Calculated properties

Compound; Symmetry; System; Method; Remark; Result; experiment
BaCdPH; P6_3mc; -; DFT (r2SCAN); without LO-TO splitting; highest zone-center phonon frequency 1223 cm⁻¹; -
CaTi2S5; C2; -; DFT-PBEsol; -; volume 20.5 Å³ per atom; -
TiV2Co6Sn3; Immm; at 4 GPa; DFT (LDA); -; net magnetic moment 0.55 μB per atom; -
Ta5Cr; C2/m; +2% uniaxial deformation along [001]; DFT (r2SCAN); -; volume 17.1 Å³ per atom; -
SrPb3S4; R-3m; under uniaxial strain of +1% in the [1-100] direction, other dimensions fixed; DFT-PBEsol; doubtful; static dielectric constant 67.7; -
Mn3ZnC; Pm-3m; ε_biax = +1.2% in the (110) plane; PBEsol+DMFT; -; "largest lasting moment of a d shell in the paramagnet 2.822 μB; largest instantaneous moment of a d shell 3.167 μB"; -
ZrPd2; Fddd; -; PET-OMat-S (machine-learned potential); -; bulk modulus 150 GPa; -
Cd2Sn3O8; C2/m; at 4.5 GPa; r2SCAN0; -; computed smallest direct gap 4.378 eV; -
CdInAsS; R3m; -; DFT-PBEsol; -; formation energy -0.39 eV per atom; -
TlIn4Br3I2; C2/m; -; hybrid DFT (HSE06); -; computed band gap 1.89 eV; -
YTaO4; C2/m; -; DFT-PBEsol; -; formation energy -3.25 eV per atom; YTaO4 (M' monoclinic, P2/c): formation enthalpy = -2067 kJ/mol (powder, 298 K, oxide melt solution calorimetry with literature oxide enthalpies)
SrZn2O3; Immm; -; MACE-MPA-0+D3(BJ) (machine-learned potential); -; volume 12.5 Å³ per atom; -
Zn3CoN; P4/mmm; -1% uniaxial deformation along [001]; SevenNet-0 (machine-learned potential); -; lowest optical phonon at the zone centre (negative if imaginary) -61.90 cm⁻¹; -
SrCu2O2; I4_1/amd; -2% uniaxial deformation along [001]; DFT-PBEsol; -; "lowest optical phonon at the zone centre (negative if imaginary) 51.26 cm⁻¹; mean electronic relative permittivity 6.288; long-wavelength refractive index (mean over directions) 2.508; birefringence (extraordinary less ordinary index) -0.067"; -
C15 TiCr2; -; -; DFT (r2SCAN); -; "lattice constant a 6.823 Å; density 6.351 g/cm³; mean distance to the nearest neighbour 2.551 Å; mean distance from Cr to its 6 nearest neighbours 2.412 Å"; a = 6.91 Å (C15)
BaCd2; Fd-3m; in the unit cell of BaIn2; HISS; -; computed band gap 0.00 eV; -
Sc4NS3; Cmmm; -; DFT-PBEsol; -; elastic Debye temperature 609.2 K; -
GeO2 (germanium dioxide); Ima2; -2% uniaxial deformation along [100]; DFT (r2SCAN); -; static dielectric constant 4.1; unstrained GeO2 (P42/mnm): static permittivity = 14.5 (single crystal, in the basal plane, infrared reflectance)
chalcopyrite copper gallium sulfide; -; -2% uniaxial deformation along [110]; DFT-PBEsol; -; lowest optical phonon at the zone centre (negative if imaginary) 83.54 cm⁻¹; -
Ba2Co3IrCu2; Pm; -; r2SCAN+rVV10; doubtful: it includes the strain energy of another functional's geometry; formation energy 0.09 eV per atom; -
Cd5SSe4; I-4; -; r2SCAN+D3(BJ)-ATM; -; volume 27.8 Å³ per atom; -
SrI2 (strontium iodide); P-62m; -; r2SCAN+D3(BJ)-ATM; -; "mean electronic relative permittivity 4.213; long-wavelength refractive index (mean over directions) 2.053; birefringence (extraordinary less ordinary index) -0.021"; SrI2 (Pbca): refractive index = 2.05 (at 435 nm, Eu-doped scintillator, at emission maximum)
RbNaCd2P2; P4mm; -; DFT-PBEsol; -; lowest optical phonon at the zone centre (negative if imaginary) 70.46 cm⁻¹; -
GeSi7C2; R3m; at 4 GPa; DFT-PBEsol; -; density of states within about 0.2 eV of the Fermi level 0.138 states/eV per atom; -
FeNi2HgN; P4/mmm; in the unit cell of FeNi2ZnN; DFT (r2SCAN); -; net magnetic moment 0.53 μB per atom; -
In4Al3As2Sb5; R3m; +3% uniaxial strain along [0001], other dimensions held; DFT-PBEsol; -; "energy relative to the unstrained cell 7.895 meV/atom; uniaxial stress, positive in tension 2.721 GPa"; -
HZnOF; Pnma; -; SevenNet-l3i5 (machine-learned potential); without LO-TO splitting; highest zone-center phonon frequency 3531 cm⁻¹; -
WTeO6; R-3; -; evGW0@r2SCAN; -; computed smallest direct gap 4.207 eV; -
TiTa3; C2/m; -; SevenNet-l3i5 (machine-learned potential); -; volume 17.9 Å³ per atom; -
Al4PSb3; P-4m2; -; PET-OMat-S+D3(BJ) (machine-learned potential); -; "mean lattice thermal conductivity at 300 K 20.90 W/(m K); lattice thermal conductivity across the c axis at 300 K 22.94 W/(m K); lattice thermal conductivity along the c axis at 300 K 16.81 W/(m K); mean lattice thermal conductivity at 300 K with a single isotope of each element 21.16 W/(m K)"; -
Ga4PAsSb2; P3m1; -; AM05; -; formation energy -0.18 eV per atom; -
ZnSe (zinc selenide); P3m1; -; DFT (r2SCAN); -; "density 5.270 g/cm³; mean distance to the nearest neighbour 2.453 Å; lattice constant a 4.003 Å; lattice constant c 26.23 Å; mean distance from the Se site to its 4 nearest neighbours 2.454 Å"; ZnSe (F-43m): density = 5.27 g/cm³ (300 K)